HSE06 gives MgPtF6 (space group R-3) a cell volume per atom of 13.0 Å^3/atom. r2SCAN+rVV10 gives NaRuO3 (space group C2/m) a crystal density of 4.33 g/cm³ and a crystal binding energy relative to isolated atoms of 4.63 eV/atom. HSE06 predicts that Na3Cu2Te3 (space group C2/m) has a calculated direct gap Eg^dir of 1.51 eV. r2SCAN+rVV10 gives rubidium germanium tribromide (RbGeBr3) (space group I4/mcm) a compression modulus of 27 GPa. r2SCAN+rVV10 gives LiBeBN2 (space group Cmme) an enthalpy of formation of -1.10 eV/atom. r2SCAN+U linear response predicts that Li4Ni3O3F4 (space group I4/mmm) (transition: Néel) has a T_N^MFA (linear response) of 383 K, a Curie-Weiss temperature from linear response of -312 K, a magnon bandwidth from linear-response theory of 114 meV and a linear-response magnon speed of 39.6 km/s. spin-polarised G0W0 from HSE06 gives NiMn(CO3)2 (space group R-3) (start: HSE06) a separation between the conduction band edge and the lowest unoccupied d level in G₀W₀ starting from HSE06 of 0.00 eV. the RPA on the volume (on PBEsol's orbitals) gives disodium peroxide (Na2O2) (space group P63/mmc) a V_RPA of 12.47 Å^3/atom. Experiment gives Na2O2 (P-62m) a volume of 12.40 Å³/atom (diffraction). HSE06 predicts that Er4Sc2O9 (space group C2/m) (remark: 4f levels left out) has a calculated direct gap Eg^dir of 5.58 eV. r2SCAN predicts that CaAuIn2 (space group Cmcm) has a cell volume per atom of 23.6 Å^3/atom. As measured, CaAuIn2 (Cmcm) has a volume of 23.29 Å³/atom (diffraction). PBE gives NaBiS2 (space group Fd-3m) an enthalpy of formation of -0.76 eV/atom. r2SCAN+rVV10 predicts that Ni4S3Br2 (space group R-3m) has a crystal density of 5.40 g/cm³, an energy relative to competing phases of 24 meV per atom and a crystal binding energy relative to isolated atoms of 4.08 eV/atom. r2SCAN gives CrRh (space group P63/mmc) a maximum magnetic moment on an individual atom of 3.00 Bohr magnetons and an energy gain of the FM state over the most stable alternative spin configuration of -490 meV per magnetic atom. r2SCAN+U predicts that Li2CrCl3F (space group C2/m) has a calculated bandgap energy of 1.48 eV. PBEsol+DMFT at 600 K with a fixed double counting, paramagnetic gives ScZr7Co16In8 (space group Fm-3m) (double counting: fixed, kelvin: 600) a calculated paramagnetic-phase band gap from dynamical mean-field theory of 0.0 eV, a DMFT mass enhancement 1/Z of 2.1, a linear specific-heat coefficient γ (DMFT, per f.u.) of 259.3 mJ/(mol K²), a largest PM-state long-lived site magnetic moment along one axis calculated with DMFT of 0.5 Bohr magnetons and a largest DMFT instantaneous local moment m_inst along the spin quantisation axis of 1.49 Bohr magnetons. HSEsol predicts that BaS (space group P63/mmc) has a cell volume per atom of 32.0 Å^3/atom. Experimentally, BaS (Fm-3m) has a volume of 32.58 Å³/atom (diffraction). RPBE against the same mixture predicts that LaCuBi2 (space group P4/nmm) (compare: mixture) has a RPBE energy relative to the mixture of competing phases of -6 meV per atom. HSEsol gives CdAlGeN3 (space group P21) an enthalpy of formation of -0.60 eV/atom. PBE predicts that BaC2O4·H2O (space group C2/m) has a crystal density of 3.30 g/cm³, an energy relative to competing phases of 61 meV per atom and a crystal binding energy relative to isolated atoms of 5.38 eV/atom. r2SCAN gives LiSc2Pt (space group Fm-3m) an enthalpy of formation of -0.78 eV/atom. HSE06 gives LiScPtSn (space group F-43m) a calculated direct gap Eg^dir of 1.77 eV. r2SCAN+U fit to orders gives BiCoF6 (space group P-1) (transition: Néel) a Curie–Weiss temperature ΘCW from exchange parameters fitted to magnetic orderings of -44 K. PBEsol predicts that SbO2F (space group Pnma) has a crystal density of 5.17 g/cm³. r2SCAN predicts that Li3Ni2RuO6 (space group C2/m) has a calculated direct gap Eg^dir of 0.79 eV. r2SCAN predicts that lithium hexafluoroplumbate(IV) (Li2PbF6) (space group P-31m) has a magnetization M of 0.00 μB/atom. HSEsol gives NaBiTe2 (space group I4/mcm) a calculated bandgap energy of 0.18 eV. r2SCAN gives Fe3B (space group P6322) an enthalpy of formation of 0.10 eV/atom. r2SCAN gives BaLu2O4 (space group P21/m) a cell volume per atom of 17.3 Å^3/atom. r2SCAN predicts that Mn6BeZnC2 (space group Fm-3m) has a maximum magnetic moment on an individual atom of 3.01 Bohr magnetons, a magnetization of 1.85 T, an abs((N_↑ − N_↓)/(N_↑ + N_↓)) at EF of 12 % and an energy gain of the FM state over the most stable alternative spin configuration of 20.1 meV per magnetic atom. PBEsol predicts that Mg3Hf2Ta2S8 (space group P2/m) has a magnetization M of 0.00 μB/atom. r2SCAN gives MoTc2Si (space group P4/mmm) a compression modulus of 286 GPa. r2SCAN gives Na5InSe4 (space group C2/c) a crystal density of 3.21 g/cm³ and a crystal binding energy relative to isolated atoms of 2.95 eV/atom.